rev-vdW-DF2 predicts that neutral Pt_{i} in WPtS3Te in #156 (24 atoms/cell) has an average DOS within approximately ±0.4 eV of the Fermi level of 0.416 states/eV per atom. PBEsol predicts that Sc2AlInO6 in #146 has a K_0 of 190 GPa. HSE06 predicts that a Cd3SSe2(001) slab in #71 (17.7 Å thick film) has an ionization energy of 5.4 eV. PET-OMat-S (machine-learned potential) predicts that B20 RhGe in #198 has an atomic volume of 15 A^3/atom. As measured, RhGe (Pnma) has a volume of 15.01 Å³/atom (diffraction). PBEsol gives In2GaSb3 in #119 an atomic volume of 33 A^3/atom. PBE gives the (100) surface of HfTi5N6 in C2/m (19.4 Å film) an average DOS within approximately ±0.2 eV of the Fermi level of 0.448 states/eV per atom. PBE predicts that the (110) surface of rock-salt ZrN in Fm-3m (4.8 Å film) has an average DOS within approximately ±0.2 eV of the Fermi level of 0.588 states/eV per atom. SevenNet-0 (machine-learned potential) gives LaYO3 in #156 a formation enthalpy of -3.5 eV/atom. r²SCAN+D3(BJ) predicts that In_{Cd} in CdCl2 in #115 (1 in every 8 substituted) has a computed largest eigenvalue gap in the neighborhood of the Fermi level of 2.412 eV and a computed electronic gap between occupied and empty levels of 0.240 eV. When undoped CdCl2 (R-3m) is measured, the band gap is 6.4 eV (single crystal, near-normal-incidence reflectance). rev-vdW-DF2 predicts that Cl_{S} (next to 4 Mo) in Mo6SbS8 in #148 (6.25% Cl doping) (remark: doubtful) has an average DOS within approximately ±0.4 eV of the Fermi level of 0.342 states/eV per atom. r2SCAN gives a GaAlSb2(11-20) slab in #156 (6.6 Å thick film) (remark: doubtful: it includes the strain energy of another functional's geometry) a surface energy of 0.6 J/m2. LDA predicts that neutral H_{i} in NaFeAs in #129 (24-atom host supercell, chemical potentials taken from the elemental phases) has an energy of formation of 0.1 eV. PBE+D3 gives B substituting for C in a sheet of C (1 in 32) (remark: doubtful: the moment doesn't fit the electron count, so bands are partly filled on this k-mesh) a net spin magnetization integrated over the cell of 0.556 Bohr magnetons and a maximum local spin moment of 0.039 Bohr magnetons. PBE predicts that a TiMoSi4(110) slab in #22 (6.1 Å thick film) has a surface energy of 2.3 J/m2. PBEsol gives Zr5AuSn3 in P63/mcm an average DOS within approximately ±0.4 eV of the Fermi level of 0.777 states/eV per atom. LDA predicts that rammelsbergite (NiAs2) has an average DOS within approximately ±0.4 eV of the Fermi level of 0.373 states/eV per atom. PET-OMat-S (machine-learned potential) predicts that Ta substituting for Ti in Mg2TiGeO6 in R3 (1 in 4) has an energy of substitution of 0.7 eV. PBE gives RhPtO4 in #65 an average DOS within approximately ±0.2 eV of the Fermi level of 0.636 states/eV per atom. PBE gives an InAl2P3(11-20) slab in #156 (8.0 Å thick film) a conduction band minimum below the vacuum level of 4.1 eV. PBEsol gives Ga substituting for Si (next to 2 Co, 2 Ni and 6 Si) in CoNiSi4 in P4/nmm (1 in 32) an energy of substitution of 0.5 eV. SevenNet-l3i5 (machine-learned potential) gives HfMoN2 in #187 (remark: without LO-TO splitting) a highest optical phonon frequency at Γ of 538 cm^-1. r2SCAN gives Zn_{Y} in YAlN2 in #166 (1 in every 7 substituted) a lattice parameter a of 3.163 Å, a lattice constant c of 15.40 Å, a mean dopant–neighbour distance over the 6 closest atoms of 2.287 Å and a lattice volume change on a per-atom basis of -2.473 %. r2SCAN predicts that the (010) face of scotlandite (PbSO3) (8.0 Å thick film) has an ionization energy of 6.2 eV. PBE gives Ag_{Li} in LiCa2Mg in #225 (1 in every 8 substituted) an average DOS within approximately ±0.4 eV of the Fermi level of 0.903 states/eV per atom.